When LaPdAl [Pnma, orthorhombic] is calculated with r2SCAN, the enthalpy of formation is -0.84 eV per atom. When MgMoB4 [P6/mmm] is calculated with r2SCAN, the enthalpy of formation is -0.32 eV per atom. When Ti3V2Ga6 [Pmmn] is calculated with r2SCAN, the enthalpy of formation is -0.44 eV per atom. We ran r2SCAN on Mg6Au2Al [Immm, orthorhombic] and found that its enthalpy of formation is -0.32 eV per atom. We ran r2SCAN+U on Mn2Si2O7 [Cmcm, orthorhombic] and found that its enthalpy of formation is -2.53 eV per atom. When YMg4Ag [Pmma, orthorhombic] is calculated with r2SCAN, the enthalpy of formation is -0.14 eV per atom. When Ba5GaBr5 [C2/m, monoclinic] is calculated with r2SCAN+rVV10, the enthalpy of formation is -1.80 eV per atom. We ran r2SCAN on Sc3Co4Al [Pmmm, orthorhombic] and found that its enthalpy of formation is -0.31 eV per atom. When V13Rh3 [Amm2, orthorhombic] is calculated with r2SCAN, the enthalpy of formation is -0.26 eV per atom. We ran r2SCAN on Ni4Pt5Zn [P4/mmm, tetragonal] and found that its enthalpy of formation is -0.22 eV per atom. We ran r2SCAN+rVV10 on Rb2SrZn2Se4 [C2/m, monoclinic] and found that its enthalpy of formation is -1.39 eV per atom. We ran r2SCAN+rVV10 on AgNb3VS8 [R3m, rhombohedral] and found that its enthalpy of formation is -1.09 eV per atom. When Sc6Ni2N [P2_1/c, monoclinic] is calculated with r2SCAN, the enthalpy of formation is -0.69 eV per atom. Experiment gives FePd3 (Pm-3m) a formation enthalpy of -63.99 kJ/mol (high-temperature direct synthesis calorimetry). We ran r2SCAN on FePd3 [I4/mmm, tetragonal] and found that its enthalpy of formation is -0.15 eV per atom. We ran r2SCAN on MgFe6Ga6 [Immm, orthorhombic] and found that its enthalpy of formation is -0.14 eV per atom. We ran r2SCAN on YMo2Ge2C [P4/mmm] and found that its enthalpy of formation is -0.37 eV per atom. When Sr3MgRh3 [Cmcm, orthorhombic] is calculated with r2SCAN, the enthalpy of formation is -0.31 eV per atom. When CsRbYb2P2 [P4mm, tetragonal] is calculated with r2SCAN+rVV10, the enthalpy of formation is -0.97 eV per atom. We ran r2SCAN on Ti6Sn2As [P-62m, hexagonal] and found that its enthalpy of formation is -0.57 eV per atom. We ran r2SCAN on CuSn2 [Fm-3m, cubic] and found that its enthalpy of formation is 0.09 eV per atom. When Ba12InC18H4 [C2/m, monoclinic] is calculated with r2SCAN+rVV10, the enthalpy of formation is -0.08 eV per atom. As measured, ScPO4·2H2O (P21/c) has a formation enthalpy of -2421 kJ/mol for ScPO4(H2O)2, or -2.091 eV/atom (298 K). We ran r2SCAN on kolbeckite (ScPO4·2H2O) and found that its enthalpy of formation is -2.10 eV per atom. When Ba2InSnO6 [Fm-3m, cubic] is calculated with r2SCAN, the enthalpy of formation is -2.24 eV per atom. We ran r2SCAN on Zr4AuC2Bi [P-6m2, hexagonal] and found that its enthalpy of formation is -0.75 eV per atom.